DFT results

Compound & Symmetry & System & Functional & Remark & Result & lab value \\
\hline
CsCl-type RuAl (110) surface & - & 4.2 Å thick layer & AM05 & - & calculated band gap 0.00 eV & bulk RuAl (Pm-3m): band gap = 0 eV (metallic, no gap) \\
PdS2 & - & neutral V_{Pd} defect in a sheet, 24-atom supercell & vdW-DF2 & doubtful & work function Φ 5.56 eV & - \\
B8As3PSb4 & #119 & - & HSE06@PBE & - & calculated band gap 1.35 eV & - \\
2H-SiC (10-10) surface & #186 & 8.0 Å film with H-terminated surfaces & PET-OMAD-S (machine-learned potential) & - & γ (relative to bulk and molecular H2) -0.026 J m⁻² & - \\
BaSrCeSnO6 & Pmmm & - & MACE-MPA-0 (machine-learned potential) & - & maximum zone-centre vibrational frequency of the computational cell 680.9 cm^-1 & - \\
Pd5Ni (10-10) surface & #164 & 9.6 Å thick layer & PET-OMat-S (machine-learned potential) & - & surface formation energy 1.50 J m⁻² & - \\
HfSiO4 & Cmmm & (010) surface, 6.5 Å film & HSE06@PBE & - & CBM depth below vacuum 4.60 eV & - \\
Ge4Se3S & - & nanosheet & LDA & - & CBM depth below vacuum 3.55 eV & - \\
SnGeTe2 (11-20) surface & #12 & 4.3 Å thick layer & PBEsol & - & IP 4.40 eV & - \\
Ni2GeSi & #25 & - & PBE & - & DOS within ~0.2 eV of EF 0.323 states/eV per atom; average electron speed at the Fermi level 5.756 10⁵ m/s & - \\
zinc-blende HgSe & - & - & LDA & - & a-axis lattice constant 6.086 Å; mass per unit volume 8.238 g/cm^3; mean NN distance 2.635 Å; Se–neighbour distance averaged over the 4 closest atoms 2.635 Å & a = 6.084 Å (cubic), density = 8.25 g/cm³ (300 K) \\
FeCoSi4 & R-3m & - & MACE-MPA-0 (machine-learned potential) & - & Voigt–Reuss–Hill shear modulus 40.88 GPa; Young's modulus (Voigt–Reuss–Hill average) 113.2 GPa; elastic stiffness constant C11 242.4 GPa; elastic stiffness constant C12 129.9 GPa; elastic stiffness constant C13 113.2 GPa; elastic stiffness constant C33 268.6 GPa & - \\